HgMgS3Zn [P3m1] by GGA-PBEsol → atomic volume 18 Å^3/atom
AlAs3GaIn [Imm2] by PET-OMAD-S (machine-learned potential) → atomic volume 25 Å^3/atom
hexagonal perovskite Cl3NiRb, -1.5% (0001) biaxial strain by GGA-PBE → atomic volume 26 Å^3/atom; vs lab value: unstrained Cl3NiRb (P63/mmc): volume 24.74 Å³/atom (diffraction)
GeSi11 [P-4m2], +3.6% (001) biaxial strain by revPBE → atomic volume 22 Å^3/atom
Pt7Li [Fm-3m] by PET-OMat-S (machine-learned potential) → atomic volume 15 Å^3/atom; vs lab value: volume 14.41 Å³/atom (diffraction)
tetragonal BiIO, +1.6% (001) biaxial strain by PET-OMAD-S+D3(BJ) (machine-learned potential) → atomic volume 23 Å^3/atom; vs lab value: unstrained BiIO (P4/nmm): volume 24.16 Å³/atom (diffraction)
TaNbC2 [P-6] by CHGNet 0.3.0 (machine-learned potential) → atomic volume 12 Å^3/atom
AlGa3In2N6 [Cm] by MACE-MPA-0+D3(BJ) (machine-learned potential) → atomic volume 12 Å^3/atom
AgInTe2 [R-3m] by r2SCAN+D4 → atomic volume 27 Å^3/atom; vs lab value: AgInTe2 (I-42d): volume 33.02 Å³/atom (diffraction)
ordered Ga0.5Al0.5P [Pmc21] by PET-OMAD-S (machine-learned potential) → atomic volume 20 Å^3/atom
BN [Fmm2], uniaxial strain ε = -1% along [010] by rev-vdW-DF2 → atomic volume 9 Å^3/atom; vs lab value: unstrained BN (F-43m): volume 5.91 Å³/atom (diffraction)
CuPt-ordered Ga0.5Al0.5As by GGA-PBE → atomic volume 24 Å^3/atom
Al8C3Ge3 [C2/m] by GGA-PBEsol → atomic volume 16 Å^3/atom
LiLaPbP2 [Pmmm] by PET-OMat-S (machine-learned potential) → atomic volume 22 Å^3/atom
InSb, uniaxial strain ε = -1% along [110] by GGA-PBE → atomic volume 36 Å^3/atom; vs lab value: unstrained InSb (F-43m): volume 33.98 Å³/atom (diffraction)
cubic SrTiO3 [Pm-3m] by GGA-PBEsol → atomic volume 12 Å^3/atom; vs lab value: volume 11.85 Å³/atom (diffraction)